Computed values

CaTa2O6 (#12) | GGA-PBEsol (remark: doubtful) | atomic volume: 13.7 Å³ per atom [expt.: CaTa2O6 (Pnma): volume = 12.41 Å³/atom (diffraction)]
Hf6TaNbAl4 (C2/m) | r²SCAN | atomic volume: 19.0 Å³ per atom
Sr3MgCo2O6 (#5) | GGA-PBEsol (remark: not the ground state) | atomic volume: 14.7 Å³ per atom
LiAg5In2Al4Se12 (#82) | MACE-MPA-0 (machine-learned potential) | atomic volume: 26.3 Å³ per atom
SrMgScPt2 (F222) | mBEEF | atomic volume: 22.4 Å³ per atom
Sc2CSb (#194) | MS1 | atomic volume: 18.2 Å³ per atom
Ti2CuAl (#38) | r²SCAN | atomic volume: 15.5 Å³ per atom
AlScIn2N4 (#12) | r²SCAN | atomic volume: 11.3 Å³ per atom
CdBiS2I (#12) | r²SCAN | atomic volume: 27.5 Å³ per atom
Ag3PdNi (P2/m), at 4 GPa | HSE (remark: doubtful) | atomic volume: 15.6 Å³ per atom
ZnHg3TeSe3 (#8) | r²SCAN | atomic volume: 29.1 Å³ per atom
Rb2YScSeS3 (Pm) | SevenNet-0 (machine-learned potential) | atomic volume: 27.2 Å³ per atom
BSe (#42) | r²SCAN+D3(BJ) | atomic volume: 16.4 Å³ per atom
HfZr2C2 (#12) | r²SCAN+SOC | atomic volume: 15.4 Å³ per atom
SrClBr (#129) | PET-MAD-S 1.6 (machine-learned potential) | atomic volume: 31.1 Å³ per atom
Au3SbSe4 (#121) | HSE | atomic volume: 27.0 Å³ per atom
CsPdBr3 (#12), biaxially strained by +4.5% in the (100) plane | PET-OMat-S (machine-learned potential) | atomic volume: 42.0 Å³ per atom
KNa2LaI6 (R3), +0.5% biaxial strain in the (0001) plane | PET-MAD-S 1.6 (machine-learned potential) | atomic volume: 43.2 Å³ per atom
CaAg2 (#74), biaxially strained by -1.5% in the (010) plane | r²SCAN+D3(BJ)-ATM | atomic volume: 22.3 Å³ per atom [expt.: unstrained CaAg2 (Imma): volume = 23.05 Å³/atom (diffraction)]
Hg2OS (Cm) | HISS | atomic volume: 20.7 Å³ per atom
TlGaCl2F4 (#12) | GGA-PBEsol | atomic volume: 16.7 Å³ per atom
hexagonal WC, under uniaxial strain of +1.6% in the [0001] direction | r²SCAN | atomic volume: 10.5 Å³ per atom [expt.: unstrained WC (P-6m2): volume = 10.38 Å³/atom (diffraction)]
TaZnAg (#129) | r²SCAN | atomic volume: 16.4 Å³ per atom
Ga5AlP6 (C222) | HSE | atomic volume: 20.4 Å³ per atom
Cd5Cu (P-3m1) | GGA-PBEsol | atomic volume: 19.1 Å³ per atom
Nb2W2TiC5 (P3m1) | OFR2 | atomic volume: 10.9 Å³ per atom
GaSe2 (P-1) | PET-OMat-S+D3(BJ) (machine-learned potential) | atomic volume: 24.9 Å³ per atom
ZrMnAu4 (#12) | r²SCAN | atomic volume: 17.9 Å³ per atom
CdZn6Se7 (R3m) | GGA-PBEsol | atomic volume: 23.1 Å³ per atom
CoPdAgIn (#47) | rMS-RPBEl | atomic volume: 16.1 Å³ per atom
TaWRu3Co3 (#99) | HSE | atomic volume: 12.8 Å³ per atom
SrMoF6 (#12), biaxially strained by -0.75% in the (100) plane | r²SCAN (remark: doubtful: it relaxed to a cell whose proportions differ from the given one's by over 8%) | atomic volume: 14.0 Å³ per atom